DFT results

ordered W<sub>0.5</sub>Mo<sub>2.5</sub>Pt [P-4m2] was studied in PET-OMat-S (machine-learned potential), where its cell volume per atom equals 16 Å³/atom. FeSi (iron monosilicide) [Pm-3m] ((110) in-plane biaxial strain of +2%) was studied in HSE12s, where its cell volume per atom equals 10 Å³/atom. 1T-vanadium diselenide was studied in r2SCAN+rVV10, where its cell volume per atom equals 21 Å³/atom. Pb3SnS4 [C2/m] was studied in HSE06 hybrid DFT, where its cell volume per atom equals 26 Å³/atom. Within DFT (PBEsol), InLiNbRh [F-43m] is found to have a cell volume per atom of 15 Å³/atom. As<sub>3</sub>GaIn<sub>3</sub>Sb [Pmm2] was studied in DFT (PBEsol), where its cell volume per atom equals 28 Å³/atom. Within DFT-LDA, ClF<sub>2</sub>K [R-3m] is found to have a cell volume per atom of 21 Å³/atom. Within r2SCAN meta-GGA, NaNbO<sub>2</sub> [P6<sub>3</sub>/mmc] is found to have a cell volume per atom of 11 Å³/atom. When NaNbO2 (P63/mmc) is measured, the volume is 11.01 Å³/atom (diffraction). Within HISS, Hg<sub>2</sub>STe<sub>4</sub>Zn<sub>3</sub> [R3m] is found to have a cell volume per atom of 29 Å³/atom. Within r2SCAN+rVV10, AuCsO<sub>2</sub> [C2/m] (remark: doubtful: it relaxed to a cell whose proportions differ from the given one's by over 8%) is found to have a cell volume per atom of 20 Å³/atom. BiIn<sub>2</sub>LaTe<sub>4</sub> [P2/m] ((001) in-plane biaxial strain of +3.6%) was studied in BEEF-vdW, where its cell volume per atom equals 39 Å³/atom. Al<sub>6</sub>As<sub>5</sub>P [C222] ((001) in-plane biaxial strain of -1.5%) was studied in OFR2, where its cell volume per atom equals 22 Å³/atom. Within TM, CaMgSb [I4/mmm] is found to have a cell volume per atom of 26 Å³/atom. AgLi<sub>3</sub>Te [P6<sub>3</sub>/m] was studied in SevenNet-l3i5 (machine-learned potential), where its cell volume per atom equals 23 Å³/atom. Within r2SCAN meta-GGA, elpasolite Cs<sub>2</sub>F<sub>6</sub>InNa is found to have a cell volume per atom of 18 Å³/atom. In the lab, it shows a volume of 17.65 Å³/atom (diffraction). Within r2SCAN meta-GGA, Al<sub>2</sub>In<sub>3</sub>NP<sub>4</sub> [R3m] is found to have a cell volume per atom of 21 Å³/atom.